DFT results

In2 N5 Sc2 Y1 (space group Cm); DFT (PBE); theoretical largest gap near EF: 1.252 eV; theoretical HOMO-LUMO gap: 1.252 eV
ordered In0.25Ga0.75Se (space group P3m1), Cl_Se (site 3 of 4), 1 of 16 replaced; PBE+D3; theoretical largest gap near EF: 0.462 eV; theoretical HOMO-LUMO gap: 0.000 eV
Ge1 N8 Si4 Zr1 (space group I-4), neutral Ge_Si, supercell size: 28 atoms; DFT (PBE); theoretical largest gap near EF: 2.273 eV; theoretical HOMO-LUMO gap: 2.273 eV
Al2 In1 N3 (space group Cmc2_1), P_N (3-fold site), 1 of 18 replaced; PBE0+D3(BJ)-ATM; theoretical largest gap near EF: 3.209 eV; theoretical HOMO-LUMO gap: 3.209 eV
Ge2 Te5 Y2 (space group P-3m1), neutral v_Te (next to 3 Ge and 3 Y), supercell size: 36 atoms; rev-vdW-DF2 (remark: doubtful); theoretical largest gap near EF: 0.697 eV
Nb1 O5 Ta1 (space group Pmm2); HSE06@PBE; theoretical largest gap near EF: 3.954 eV; theoretical HOMO-LUMO gap: 3.954 eV
Bi3 S6 Sb1, 2D sheet; PBE0@PBE; theoretical largest gap near EF: 2.414 eV; theoretical HOMO-LUMO gap: 2.414 eV
O3-NaRhO2, Pt_Rh, biaxial ε∥ = +0.75% on (0001), doping level 1/7; DFT (PBEsol); theoretical largest gap near EF: 0.967 eV; theoretical HOMO-LUMO gap: 0.000 eV; vs expt.: undoped NaRhO2 (R-3m): band gap 1.8 eV (298 K, UV-vis diffuse reflectance)